formula & symmetry & case & theory & result & experiment \\
\hline
In$_{2}$Cu & Fm$\bar{3}$m, cubic & - & PBEsol & lowest q = 0 optical phonon frequency ν$_{opt}$ (minus sign if imaginary) 124.5 cm^-1 & - \\
GaAlNP & P3m1 & - & LDA & lowest q = 0 optical phonon frequency ν$_{opt}$ (minus sign if imaginary) 117.0 cm^-1 & - \\
B1 lithium hydride & - & strained +3.6% in shear between [110] and [001] & PBEsol & lowest q = 0 optical phonon frequency ν$_{opt}$ (minus sign if imaginary) 627.3 cm^-1; ⟨ε$_{∞}$⟩ 4.720; orientationally averaged refractive index in the long-wavelength limit 2.172 & unstrained LiH (Fm-3m): electronic permittivity 3.61, refractive index 1.9847 (at 589.2 nm, 298 K, prism refraction) \\
AlGa & P4/mmm, tetragonal & - & PBE & lowest q = 0 optical phonon frequency ν$_{opt}$ (minus sign if imaginary) 124.7 cm^-1 & - \\
MgHgZn$_{2}$Te$_{4}$ & Cm, monoclinic & - & PET-OMat-S (machine-learned potential) & lowest q = 0 optical phonon frequency ν$_{opt}$ (minus sign if imaginary) 25.26 cm^-1 & - \\
Pb2HfZrO6 & I4mm & - & MACE-MPA-0 (machine-learned potential) & lowest q = 0 optical phonon frequency ν$_{opt}$ (minus sign if imaginary) -65.80 cm^-1 & - \\
La2GaAlO6 & C2/m & - & SevenNet-0 (machine-learned potential) & lowest q = 0 optical phonon frequency ν$_{opt}$ (minus sign if imaginary) 46.81 cm^-1 & - \\
Li$_{3}$LaBi$_{2}$ & P$\bar{3}$m1, trigonal & under biaxial strain of +2% in the (0001) plane, other dimensions fixed & PBEsol & lowest q = 0 optical phonon frequency ν$_{opt}$ (minus sign if imaginary) 61.61 cm^-1 & - \\
NaNCO & R3m, rhombohedral & [0001] axis strained by +2.4%, remaining dimensions unchanged & PBE & lowest q = 0 optical phonon frequency ν$_{opt}$ (minus sign if imaginary) 103.0 cm^-1; ⟨ε$_{∞}$⟩ 2.122; orientationally averaged refractive index in the long-wavelength limit 1.457; birefringence (n$_{e}$ − n$_{o}$) 0.251 & unstrained NaNCO (F5_1 type, R3m): refractive index 1.627 (at 589 nm, along c) \\
TaHfWC$_{3}$ & I4mm, tetragonal & - & PET-OMat-S (machine-learned potential) & lowest q = 0 optical phonon frequency ν$_{opt}$ (minus sign if imaginary) 104.4 cm^-1 & - \\
SrGaGeH & P3m1, trigonal & - & PBEsol & lowest q = 0 optical phonon frequency ν$_{opt}$ (minus sign if imaginary) 117.2 cm^-1 & - \\
LuGaAl$_{2}$O$_{6}$ & R3, rhombohedral & - & MACE-MPA-0 (machine-learned potential) & lowest q = 0 optical phonon frequency ν$_{opt}$ (minus sign if imaginary) 145.4 cm^-1 & - \\